compound; space group; case; functional; result; measured
SrPbSe2; Fd-3m, No. 227; (210) surface; r2SCAN; surface energy 0.44 J m⁻²; -
W2Ir2C; P63/mmc, No. 194; (0001) surface; r2SCAN; work function φ 4.53 eV; -
Ti3MoC4; Cmmm, No. 65; -; r2SCAN; enthalpy of formation -0.77 eV/atom; -
MgInF3; Pm-3m, No. 221; -; HSE06; calculated minimum direct energy gap 4.03 eV; -
FeSi; Pnma, No. 62; -; r2SCAN; bulk modulus B_0 159 GPa; FeSi (P213): bulk modulus = 168.9 GPa (ultrasonic interferometry with synchrotron X-rays)
Ta4C3N; Pm-3m, No. 221; (100) surface; RPBE; RPBE ΔE_ads(*C) 2.75 eV; -
B3 AlSb; -; -; r2SCAN+rVV10; "mass per unit volume 4.23 g/cc; formation energy ΔE_cp relative to the most competing phases -234 meV atom⁻¹; atomisation energy per atom 3.50 eV/atom"; density = 4.22 g/cm³ (zincblende), cohesive energy = 694 kJ/mol, or 3.6 eV per atom (zincblende, 298 K, atomization enthalpy from thermochemical data)
Ca2MgTe3; C2/m, No. 12; -; r2SCAN; ε_elec from r2SCAN 6.39; -